Simulation summary

Crystal & Space group & System & observed & Theory & Remark & Result \\
\hline
GeSi2O6 & C2 & +0.8% uniaxial strain along [001] & - & PBE0 & - & calculated smallest direct gap 7.403 eV \\
Sn$_{4}$S$_{3}$Se$_{5}$ & Cm & Cm ordering, 33% unlike pairs & - & PBE+D3(BJ) & - & calculated smallest direct gap 0.627 eV \\
LiAg$_{2}$Tl intermetallic & I4/mmm & - & - & SevenNet-l3i5 (machine-learned potential) & - & lowest optical phonon at the zone centre (negative if imaginary) 61.99 cm⁻¹ \\
orthorhombic barium indate & - & - & optical gap = 2.94 eV (at an unstated temperature, by diffuse reflectance spectroscopy, on a polycrystal) & HSE06@PBE & - & calculated band gap 2.28 eV \\
scandium indium aluminum nitride (Sc$_{2}$InAlN$_{4}$) & P3m1 & - & - & PET-OMat-S (machine-learned potential) & - & elastic constant C44 58.00 GPa \\
cobalt platinum silicide (Co$_{3}$PtSi$_{8}$) & Cmmm & 4 GPa & - & SCAN & - & density of states within about 0.4 eV of the Fermi level 0.260 states/eV per atom \\
K$_{2}$GaBO$_{4}$ & F-43m & 7.5 GPa & - & DFT (PBEsol) & - & lowest optical phonon at the zone centre (negative if imaginary) -251.6 cm⁻¹ \\
hafnium tantalum carbide (HfTa$_{2}$C$_{3}$) & P-3m1 & biaxially strained by -1.2% in the (0001) plane & - & DFT (PBE) & - & lattice constant a 3.167 Å; lattice constant c 7.911 Å; density 13.93 g/cm³; mean distance to the nearest neighbour 2.244 Å; shortest distance from Hf to its first shell of neighbours 2.294 Å; longest distance from Hf to its first shell of neighbours 2.294 Å \\
copper scandium tin oxide (CuScSn$_{2}$O$_{6}$) & Amm2 & - & - & SevenNet-0 (machine-learned potential) & - & volume 13.5 Å³/atom \\
hafnium tetrafluoride & P2/c & - & - & GLLB-SC & - & calculated smallest direct gap 10.73 eV \\
MnFePtNi$_{5}$ intermetallic & Immm & - & - & MACE-MPA-0 (machine-learned potential) & - & volume 12.0 Å³/atom \\
GeCSi$_{2}$O$_{8}$ & P3 & 15 GPa & - & HSE06@PBE & - & calculated band gap 6.54 eV \\
Hf$_{4}$Cr$_{2}$BN & P-3m1 & - & - & MACE-MPA-0 (machine-learned potential) & - & formation energy -0.27 eV/atom \\
Na2GeO3 & Cmc21 & - & - & HSE06@PBE & - & calculated band gap 4.85 eV \\
Na3TaNb2O9 & P-3m1 & at 15 GPa & - & DFT (PBE) & - & lattice constant a 5.495 Å; lattice constant c 6.729 Å; density 5.471 g/cm³; mean distance to the nearest neighbour 2.101 Å; shortest distance from Na to its first shell of neighbours 2.740 Å; longest distance from Na to its first shell of neighbours 2.756 Å \\
CsCl-type indium monotelluride & - & - & InTe (Fm-3m): volume = 29.22 Å³/atom (diffraction) & DFT (PBE) & - & volume 28.9 Å³/atom \\
defect chalcopyrite zinc aluminum selenide & - & - & - & DFT-LDA & - & lowest optical phonon at the zone centre (negative if imaginary) 83.54 cm⁻¹ \\
Ga$_{2}$AlBAs$_{4}$ & Cm & - & - & DFT-LDA & - & hole mass (harmonic mean over directions) 0.149 m_e \\
indium gallium nitride (InGaN$_{2}$) & P3m1 & - & - & DFT (PBE) & - & electron effective mass 0.07 m_e \\
Ge2Bi2SeTe4 & Cm & - & - & DFT (PBEsol) & - & calculated smallest direct gap 0.359 eV \\
magnesium cadmium zinc sulfide (MgCdZn$_{2}$S$_{4}$) & Pm & - & - & RPBE+D3 & - & electron effective mass 0.20 m_e \\
MoSi & P213 & - & - & r2SCAN meta-GGA & - & lattice constant a 4.860 Å; density 7.175 g/cm³; mean distance to the nearest neighbour 2.430 Å \\
WC-type niobium nitride & - & +2% biaxial strain in (0001), no Poisson relaxation & - & LDA+SOC & - & density of states within about 0.2 eV of the Fermi level 0.134 states/eV per atom \\
CaY intermetallic & Pm-3m & -2% uniaxial deformation along [110] & - & vdW-DF-cx & - & volume 33.9 Å³/atom \\
HgZn4Se4Te & Imm2 & +1.2% biaxial strain in the (001) plane & - & r2SCAN meta-GGA & - & calculated smallest direct gap 0.822 eV \\
rock-salt indium phosphide & - & - & InP (zincblende, F-43m): density = 4.8 g/cm³ & DFT (PBE) & - & density 5.703 g/cm³; mean distance to the nearest neighbour 2.769 Å; lattice constant a 5.537 Å; shortest distance from In to another atom 2.769 Å \\
NbS2Cl2 & C2/m & -0.8% uniaxial strain along [100] & - & r²SCAN+D3(BJ) & - & electron effective mass 2.01 m_e \\
half-Heusler TaFeSb & F-43m & - & - & r²SCAN+rVV10 & - & formation energy -0.20 eV/atom \\
potassium lanthanum tin oxide (KLaSn$_{2}$O$_{6}$) & P4/mmm & - & - & DFT (PBEsol) & doubtful & lowest optical phonon at the zone centre (negative if imaginary) 35.57 cm⁻¹ \\
Ru$_{2}$Ir$_{2}$Cu$_{3}$Al$_{7}$ intermetallic & P4mm & biaxially strained by -2.4% in the (100) plane & - & DFT (PBE) & - & volume 13.2 Å³/atom \\
Al$_{2}$NI & P-6m2 & - & - & DFT-LDA & - & formation energy -0.46 eV/atom \\
carbon diselenide & Ima2 & - & - & DFT (PBEsol) & - & volume 23.6 Å³/atom \\